First-principles data

MnH6C2P2O6 (space group P-1) by HSE06 -> calculated band gap 5.66 eV
monoclinic La2GaN3 (space group C2/c) by r²SCAN -> κph,a (300 K, r2SCAN BTE) 2.75 W/(m·K), κ_lat,b (300 K, BTE, r2SCAN) 2.65 W/(m·K), r2SCAN BTE lattice thermal conductivity along c at room temperature 2.81 W/(m·K), Λ at κ_cum/κL = 0.5 (r2SCAN phonon BTE, 300 K) 30.6 nm, isotopically pure average lattice thermal conductivity at room temperature (r2SCAN, BTE) 2.74 W/(m·K), proportion of heat-carrying phonon scattering due to four-phonon interactions in an r2SCAN BTE calculation at room temperature 8.9 %
orthorhombic ordered Mg0.75Zn0.25O (space group Pmn2_1) by Boltzmann equation in the hybrid HSE06 -> HSE06 BTE fraction of phonon thermal conductivity arising from intermode tunneling at room temperature 1.13 %, κL anisotropy (max/min) at room temperature from the HSE06 phonon BTE 1.23, lattice contribution to the thermal conductivity at room temperature, minimized over direction (Boltzmann equation, HSE06 hybrid functional) 29.33 W/(m·K), phonon ⟨Γ/ω⟩ at room temperature (HSE06, BTE) 0.61 %, directionally averaged HSE06 κL at room temperature 32.2 W/(m·K)
hexagonal PrIr3B2 (space group P6/mmm) by r²SCAN -> ΔEf -0.69 eV per atom
Dy2TeS2 (space group Immm) by HSE06 (remark: 4f levels left out) -> calculated band gap 2.56 eV
BaLu2O4 (space group Cmcm) by r²SCAN -> calculated band gap 3.22 eV
rhombohedral ordered Mg0.5Hg0.5O (space group R-3m) by r²SCANh, of the electrons alone, at long wavelengths -> linear birefringence 0.226, refractive index 2.138
monoclinic Ba3PdIn2 (space group C2/c) by r²SCAN -> G-modulus 9 GPa, Young modulus 24 GPa
Cr2O(PO4) (space group Pnma), temperature: 300, grain: 50 by r²SCAN+U -> relative weight of four-phonon processes in the scattering of heat-conducting phonons at room temperature (r2SCAN+U Boltzmann transport) 9.0 %, phonon mean free path at 50% cumulative lattice thermal conductivity at room temperature (BTE, r2SCAN+U) 45.2 nm, r2SCAN+U lattice thermal conductivity at room temperature for a grain size of 50 nm, normalized to the bulk value 54.2 %
scheelite-type CaSeO4 by G0W0@r²SCAN -> calculated difference between the direct and fundamental G0W0 band gaps without excitonic effects 0.04 eV
monoclinic ZnIn2TeS3 (space group P2/m) by AMSET (on HSE06's bands) -> electron drift mobility in the photodiode 181.0 cm²/(V s), hole drift mobility in the photodiode 40.8 cm²/(V s)
tetragonal Nb8In (space group I4/mmm), (3 1 0) slab by r²SCAN -> surface energy σ 2.13 J/m^2
YMg4Pd (space group Pmma), (010) surface by r²SCAN -> surface energy σ 1.02 J/m^2
orthorhombic Pr3GaSe2 (space group Immm), temperature: 300, mass of: Ga, mass: 204.0 by Boltzmann equation in r²SCAN, with Ga's mass set to 204 (remark: without scattering by electrons; metallic, and in good metals electrons carry most of the heat; the lattice part leaves out scattering by electrons, so may be too high) -> b-axis lattice thermal conductivity at room temperature (BTE, r2SCAN) with the atomic mass of one element changed 14.21 W/(m·K), c-axis lattice thermal conductivity at room temperature from the Boltzmann transport equation in r2SCAN with the atomic mass of one element altered 7.71 W/(m·K)
tetradymite-type Bi2Te2Se (space group R-3m) by r²SCAN+rVV10 -> κph,a (300 K, r2SCAN BTE) 2.44 W/(m·K), κ_lat,b (300 K, BTE, r2SCAN) 2.44 W/(m·K), r2SCAN BTE lattice thermal conductivity along c at room temperature 0.71 W/(m·K), Λ at κ_cum/κL = 0.5 (r2SCAN phonon BTE, 300 K) 36.9 nm, isotopically pure average lattice thermal conductivity at room temperature (r2SCAN, BTE) 1.87 W/(m·K), proportion of heat-carrying phonon scattering due to four-phonon interactions in an r2SCAN BTE calculation at room temperature 8.0 %; vs measured: thermal conductivity = 1.35 W/(m K) (in the basal plane, 300 K, less the electrons' part, lattice part), thermal conductivity = 1.56 W/(m K) (total, zero Seebeck coefficient)
monoclinic Ba2Cd3In (space group Cm) by r²SCAN+rVV10 -> bulk elastic modulus 32 GPa